Within GGA-PBEsol, rutile GeO2 is found to have a volume of 9.5 Å³ per atom. In the lab, it shows a volume of 9.23 Å³/atom (diffraction). MoWN2 (space group P3m1) (2 + 2 superlattice) was studied in GGA-PBEsol, where its volume equals 9.9 Å³ per atom. Li6O2BrCl (space group P4/mmm) (1 + 1 superlattice) was studied in GGA-PBEsol, where its volume equals 11.7 Å³ per atom. Within GGA-PBEsol, TaWCN (space group Pmm2) is found to have a volume of 10.5 Å³ per atom. Ge2SnSiO8 (space group P1) (1 + 1 superlattice) was studied in RPBE, where its volume equals 16.5 Å³ per atom. Within GGA-PBE, TaNbCN (space group P3m1) is found to have a volume of 11.2 Å³ per atom. PdAs2 (space group C2/c) was studied in GGA-PBE, where its volume equals 20.7 Å³ per atom. Experiment gives PdAs2 (Pa-3) a volume of 17.87 Å³/atom (diffraction). AlBSb2 (space group P-4m2) was studied in GGA-PBE, where its volume equals 24.0 Å³ per atom. Ti2Pt2SiGe (space group P-4m2) (2 + 2 superlattice) was studied in GGA-PBE, where its volume equals 17.5 Å³ per atom. Within GGA-PBEsol, CuAu-ordered GaInP2 is found to have a volume of 22.6 Å³ per atom. Within r²SCAN+D3(BJ), AgCsO (space group Cmcm) is found to have a volume of 29.4 Å³ per atom. When AgCsO (I4/m) is measured, the volume is 27.01 Å³/atom (diffraction). GaAlSb2 (space group P3m1) (1 + 1 superlattice) was studied in GGA-PBEsol, where its volume equals 28.9 Å³ per atom.